{"formula": "C2H12CuN8O8", "sg": "C2/c, no. 15", "xc": "r²SCAN+rVV10", "mean atomic volume [Å3/atom]": 8.7, "experiment": "volume = 9.35 Å³/atom (293 K, diffraction)"}
{"formula": "Ti2InB2", "sg": "Cmmm, no. 65", "xc": "r2SCAN meta-GGA", "mean atomic volume [Å3/atom]": 12.6}
{"formula": "KYPo2", "sg": "R-3m, no. 166", "xc": "r²SCAN+rVV10", "mean atomic volume [Å3/atom]": 37.3}
{"formula": "InIBr2", "sg": "C2/m", "xc": "r²SCAN+rVV10", "mean atomic volume [Å3/atom]": 33.9}
{"formula": "NiAl14", "sg": "P42/mnm, no. 136", "xc": "r2SCAN meta-GGA", "mean atomic volume [Å3/atom]": 15.6}
{"formula": "TiGaGe", "sg": "Cmcm, no. 63", "xc": "r2SCAN meta-GGA", "mean atomic volume [Å3/atom]": 15.8}
{"formula": "Pd5Se", "sg": "Cmmm, no. 65", "xc": "r2SCAN meta-GGA", "mean atomic volume [Å3/atom]": 15.3}
{"formula": "Ag3SeF", "sg": "P21/c, no. 14", "xc": "r2SCAN meta-GGA", "mean atomic volume [Å3/atom]": 19.2}
{"formula": "V5Mo2Al2", "sg": "P-1, no. 2", "xc": "r2SCAN meta-GGA", "mean atomic volume [Å3/atom]": 14.2}
{"formula": "Y3C2", "sg": "R-3c", "xc": "r2SCAN meta-GGA", "mean atomic volume [Å3/atom]": 19.7}
{"formula": "Pm(SO4)F", "sg": "Pnma", "xc": "r2SCAN meta-GGA", "mean atomic volume [Å3/atom]": 14.2}
{"formula": "Ba2Pt2InSn3", "sg": "Cm, no. 8", "xc": "r2SCAN meta-GGA", "mean atomic volume [Å3/atom]": 27.5}
{"formula": "Ni2RhGa", "sg": "P4/mmm, no. 123", "xc": "r2SCAN meta-GGA", "mean atomic volume [Å3/atom]": 12.1}
{"formula": "Ba2CuGa", "sg": "P21/m", "xc": "r2SCAN meta-GGA", "mean atomic volume [Å3/atom]": 32.9}
{"formula": "DyErCu2O2Se2", "sg": "P4mm, no. 99", "xc": "r2SCAN meta-GGA", "mean atomic volume [Å3/atom]": 16.1}
{"formula": "Ca3Mg3Zn", "sg": "P21/m, no. 11", "xc": "r2SCAN meta-GGA", "mean atomic volume [Å3/atom]": 28.8}
{"formula": "Sr3AlO4F", "sg": "I4/mcm, no. 140", "xc": "r2SCAN meta-GGA", "mean atomic volume [Å3/atom]": 14.1}
{"formula": "Li4AgCu3F12", "sg": "Im-3", "xc": "r2SCAN meta-GGA", "mean atomic volume [Å3/atom]": 10.0}
{"formula": "CaIrSb2", "sg": "P4/nmm, no. 129", "xc": "r2SCAN meta-GGA", "mean atomic volume [Å3/atom]": 23.7}
{"formula": "Nd2(C2O4)3·6H2O", "sg": "P-1", "xc": "r²SCAN+rVV10", "mean atomic volume [Å3/atom]": 10.0, "experiment": "volume = 10.37 Å³/atom (293 K, diffraction)"}
{"formula": "LiAuSe", "sg": "Fddd, no. 70", "xc": "r2SCAN meta-GGA", "mean atomic volume [Å3/atom]": 21.5}
{"formula": "RuPdPt4", "sg": "P4/mmm, no. 123", "xc": "r2SCAN meta-GGA", "mean atomic volume [Å3/atom]": 14.9}
{"formula": "Mg4Ag5Ga2", "sg": "C2/m, no. 12", "xc": "r2SCAN meta-GGA", "mean atomic volume [Å3/atom]": 17.8}
{"formula": "BaLaRh2Sb2", "sg": "P-3m1, no. 164", "xc": "r²SCAN+rVV10", "mean atomic volume [Å3/atom]": 26.8}
{"formula": "NbMnIr6", "sg": "P-6m2, no. 187", "xc": "r2SCAN meta-GGA", "mean atomic volume [Å3/atom]": 14.4}
{"formula": "C10H14N2NiO6", "sg": "P21, no. 4", "xc": "r²SCAN+rVV10", "mean atomic volume [Å3/atom]": 9.6}
{"formula": "BaNi2Ga2", "sg": "P21/c, no. 14", "xc": "r2SCAN meta-GGA", "mean atomic volume [Å3/atom]": 20.1}
{"formula": "SrPd2InSn", "sg": "P4/nmm", "xc": "r2SCAN meta-GGA", "mean atomic volume [Å3/atom]": 23.3}
{"formula": "Ta3Ga", "sg": "Cmcm, no. 63", "xc": "r2SCAN meta-GGA", "mean atomic volume [Å3/atom]": 17.1}
{"formula": "La2FeRuAs2O2", "sg": "P-4m2", "xc": "r2SCAN meta-GGA", "mean atomic volume [Å3/atom]": 18.1}
{"formula": "La3Ni2In3", "sg": "C2/m, no. 12", "xc": "r2SCAN meta-GGA", "mean atomic volume [Å3/atom]": 25.0}
{"formula": "Li8TiO6", "sg": "P63cm", "xc": "r2SCAN meta-GGA", "mean atomic volume [Å3/atom]": 9.4}